DFT results

According to a learned potential, on a structure that the potential relaxed and DFT didn't, Ag16O5 (P-42m) has a volume of the MLFF-optimized structure without DFT optimization of 16.96 Å³/atom, an E_f (MLIP energy and geometry, not DFT-relaxed) of -0.012 eV atom⁻¹ and an energy relative to competing phases from a machine-learning potential, on a geometry optimized with the potential but not with DFT of 55 meV per atom.

According to a learned potential, on a structure that the potential relaxed and DFT didn't, Na4In5Ge29 (F-43m) has a volume of the MLFF-optimized structure without DFT optimization of 25.15 Å³/atom, an E_f (MLIP energy and geometry, not DFT-relaxed) of 0.064 eV atom⁻¹ and an energy relative to competing phases from a machine-learning potential, on a geometry optimized with the potential but not with DFT of 116 meV per atom.

At the a learned potential, on a structure that the potential relaxed and DFT didn't level, K3GeOH3 (R3m) shows a volume of the MLFF-optimized structure without DFT optimization of 18.62 Å³/atom, an E_f (MLIP energy and geometry, not DFT-relaxed) of -0.548 eV atom⁻¹ and an energy relative to competing phases from a machine-learning potential, on a geometry optimized with the potential but not with DFT of 152 meV per atom.

According to a learned potential, on a structure that the potential relaxed and DFT didn't, BeIrSi (Pnma) has a volume of the MLFF-optimized structure without DFT optimization of 11.82 Å³/atom, an E_f (MLIP energy and geometry, not DFT-relaxed) of -0.574 eV atom⁻¹ and an energy relative to competing phases from a machine-learning potential, on a geometry optimized with the potential but not with DFT of 3 meV per atom.

According to a learned potential, on a structure that the potential relaxed and DFT didn't, Ta2SiTe2 (P63/mmc) has a volume of the MLFF-optimized structure without DFT optimization of 21.93 Å³/atom, an E_f (MLIP energy and geometry, not DFT-relaxed) of -0.283 eV atom⁻¹ and an energy relative to competing phases from a machine-learning potential, on a geometry optimized with the potential but not with DFT of 258 meV per atom.

According to a learned potential, on a structure that the potential relaxed and DFT didn't, Bi3KZn3 (Pm-3n) has a volume of the MLFF-optimized structure without DFT optimization of 32.24 Å³/atom, an E_f (MLIP energy and geometry, not DFT-relaxed) of -0.026 eV atom⁻¹ and an energy relative to competing phases from a machine-learning potential, on a geometry optimized with the potential but not with DFT of 126 meV per atom.

At the a learned potential, on a structure that the potential relaxed and DFT didn't level, Ca3MgN4Ti (Pnna) shows a volume of the MLFF-optimized structure without DFT optimization of 14.68 Å³/atom, an E_f (MLIP energy and geometry, not DFT-relaxed) of -1.127 eV atom⁻¹ and an energy relative to competing phases from a machine-learning potential, on a geometry optimized with the potential but not with DFT of 69 meV per atom.

At the a learned potential, on a structure that the potential relaxed and DFT didn't level, Al2C3Sc2Ti3 (R-3m) shows a volume of the MLFF-optimized structure without DFT optimization of 14.26 Å³/atom, an E_f (MLIP energy and geometry, not DFT-relaxed) of -0.657 eV atom⁻¹ and an energy relative to competing phases from a machine-learning potential, on a geometry optimized with the potential but not with DFT of 102 meV per atom.

At the a learned potential, on a structure that the potential relaxed and DFT didn't level, Pd2AgH2 (I4/mmm) shows a volume of the MLFF-optimized structure without DFT optimization of 10.04 Å³/atom, an E_f (MLIP energy and geometry, not DFT-relaxed) of -0.067 eV atom⁻¹ and an energy relative to competing phases from a machine-learning potential, on a geometry optimized with the potential but not with DFT of 10 meV per atom.

According to a learned potential, on a structure that the potential relaxed and DFT didn't, CO5Pb3 (Pnma) has a volume of the MLFF-optimized structure without DFT optimization of 15.90 Å³/atom, an E_f (MLIP energy and geometry, not DFT-relaxed) of -1.315 eV atom⁻¹ and an energy relative to competing phases from a machine-learning potential, on a geometry optimized with the potential but not with DFT of 21 meV per atom.

At the a learned potential, on a structure that the potential relaxed and DFT didn't level, KSrMg2Rh (P21/m) shows a volume of the MLFF-optimized structure without DFT optimization of 33.97 Å³/atom, an E_f (MLIP energy and geometry, not DFT-relaxed) of -0.144 eV atom⁻¹ and an energy relative to competing phases from a machine-learning potential, on a geometry optimized with the potential but not with DFT of 102 meV per atom.

At the a learned potential, on a structure that the potential relaxed and DFT didn't level, LiMgGa2 (Fm-3m) shows a volume of the MLFF-optimized structure without DFT optimization of 17.50 Å³/atom, an E_f (MLIP energy and geometry, not DFT-relaxed) of -0.180 eV atom⁻¹ and an energy relative to competing phases from a machine-learning potential, on a geometry optimized with the potential but not with DFT of 61 meV per atom.

According to a learned potential, on a structure that the potential relaxed and DFT didn't, AlAuTe2 (Pna21) has a volume of the MLFF-optimized structure without DFT optimization of 28.92 Å³/atom, an E_f (MLIP energy and geometry, not DFT-relaxed) of -0.311 eV atom⁻¹ and an energy relative to competing phases from a machine-learning potential, on a geometry optimized with the potential but not with DFT of 51 meV per atom.

According to a learned potential, on a structure that the potential relaxed and DFT didn't, B3HScY (R-3m) has a volume of the MLFF-optimized structure without DFT optimization of 10.62 Å³/atom, an E_f (MLIP energy and geometry, not DFT-relaxed) of -0.696 eV atom⁻¹ and an energy relative to competing phases from a machine-learning potential, on a geometry optimized with the potential but not with DFT of 104 meV per atom.

At the a learned potential, on a structure that the potential relaxed and DFT didn't level, NaPd2H2 (I4/mmm) shows a volume of the MLFF-optimized structure without DFT optimization of 13.56 Å³/atom, an E_f (MLIP energy and geometry, not DFT-relaxed) of -0.135 eV atom⁻¹ and an energy relative to competing phases from a machine-learning potential, on a geometry optimized with the potential but not with DFT of 58 meV per atom.

As measured, NaAuF4 (I4/mcm) has a volume of 13.90 Å³/atom (diffraction). According to a learned potential, on a structure that the potential relaxed and DFT didn't, sodium tetrafluoroaurate (NaAuF4) (C2/m) has a volume of the MLFF-optimized structure without DFT optimization of 13.99 Å³/atom, an E_f (MLIP energy and geometry, not DFT-relaxed) of -1.786 eV atom⁻¹ and an energy relative to competing phases from a machine-learning potential, on a geometry optimized with the potential but not with DFT of 16 meV per atom.